When SrCaTiO4 [I4mm, No. 107] (-2% biaxial strain in the (001) plane) is calculated with PBE, the calculated band gap is 2.08 eV.

We ran PBE+U on ilmenite-type MnGeO3 [R-3, No. 148] and found that its calculated band gap is 1.91 eV.

We ran PBE0@PBE on LaTaO4 [P-4m2] and found that its calculated band gap is 4.59 eV.

We ran PBEsol on MgCdZn2Se4 [Pm] and found that its calculated band gap is 1.34 eV.

When Sr2ZrSnO6 [I4/m, No. 87] (-1.6% uniaxial strain along [001]) is calculated with LDA (VWN), the calculated band gap is 4.13 eV.

When NaHF2 [R-3m, No. 166] (-1.2% uniaxial strain along [0001]) is calculated with HSE06@PBE, the calculated band gap is 9.07 eV.

When Mn3Fe3Ga2 [C2/m, No. 12] is calculated with optB86b-vdW, the calculated band gap is 0.00 eV.

Experimentally, unstrained TiTe2 (P-3m1) has a band gap of 0 eV (metallic, no gap). When 1T-TiTe2 [P-3m1, No. 164] (+1.2% uniaxial strain along [1-100]) is calculated with LDA, the calculated band gap is 0.00 eV.

We ran PBE0 on TiSiO4 [P321, No. 150] and found that its calculated band gap is 6.17 eV.

We ran HSE03 on an ultrathin sheet of GeSb2STe3 and found that its calculated band gap is 0.52 eV.

When GaAlSe3 [C2/m, No. 12] (at 2 GPa) is calculated with r2SCAN, the calculated band gap is 0.78 eV.

We ran PBE on Au3InGa2C3 [P-62m] (on the lattice of Tl3InGa2C3) and found that its calculated band gap is 0.00 eV.

When ordered Sn0.25Ge0.25Si0.5O2 [Pm, No. 6] is calculated with PBE0@PBE, the calculated band gap is 5.04 eV.

When Bi2ZrWO8 [C2] is calculated with PBE, the calculated band gap is 2.07 eV.

We ran PBEsol on ordered Ga0.5Al0.5N [P3m1, No. 156] and found that its calculated band gap is 2.58 eV.

In experiments on unstrained NbC0.5 (alloy, orthorhombic), the band gap is 0 eV (a metal, no gap). We ran PBEsol on α-Nb2C [Pnma, No. 62] (+1.6% uniaxial strain along [010]) and found that its calculated band gap is 0.00 eV.

We ran GW (G0W0@PBE) on MoCrS4 [P-6m2, No. 187] (+1.2% biaxial strain in the (0001) plane) and found that its calculated band gap is 0.73 eV.

When LuAgZnP2 [P3m1, No. 156] is calculated with GW (G0W0@PBE) (remark: doubtful), the calculated band gap is 0.74 eV.

We ran LAK on H2MnO2 [C2/m, No. 12] and found that its calculated band gap is 1.73 eV.

When cubic K2PtBr6 [Fm-3m, No. 225] (+2.4% shear strain between [110] and [001]) is calculated with PBE, the calculated band gap is 1.14 eV.

We ran WC on CdZn5O6 [P3m1, No. 156] (at 16 GPa) and found that its calculated band gap is 0.21 eV.

When MnCl2 [P-3m1] is calculated with rVV10 (remark: not the ground state), the calculated band gap is 1.55 eV.

When InSbNAs [R3m, No. 160] is calculated with HSE03, the calculated band gap is 0.84 eV.

When GeSc2Te4 [R3m, No. 160] is calculated with rVV10, the calculated band gap is 0.00 eV.

We ran PBEsol on PtNi3Si4 [R3, No. 146] (at 3 GPa) and found that its calculated band gap is 0.00 eV.

In experiments on unstrained ZnTe (cubic, F-43m), the band gap is 2.2 eV (298 K). We ran LDA on ZnTe [P6_3mc, No. 186] (+1% uniaxial strain along [0001], other dimensions held) and found that its calculated band gap is 1.23 eV.

We ran revPBE on ordered Hf0.4Zr0.6N [R-3m, No. 166] and found that its calculated band gap is 0.00 eV.

We ran HSE06@PBE on ordered InTe0.375Se0.375S0.25 [P3m1, No. 156] (remark: doubtful: the k-points may have missed a band edge, or a crossing of bands) and found that its calculated band gap is 0.53 eV.

When FeCoPt2 [I-4m2, No. 119] (on the lattice of FeCoNi2) is calculated with AM05, the calculated band gap is 0.00 eV.

We ran r2SCAN on Cr4C3N [Pm-3m, No. 221] (remark: not the ground state) and found that its calculated band gap is 0.00 eV.

When LaRh2Ge2 [I4/mmm, No. 139] (at 8 GPa) is calculated with revPBE, the calculated band gap is 0.00 eV.

We ran GLLB-SC on antifluorite Li2Te (-3% uniaxial strain along [001]) and found that its calculated band gap is 3.99 eV.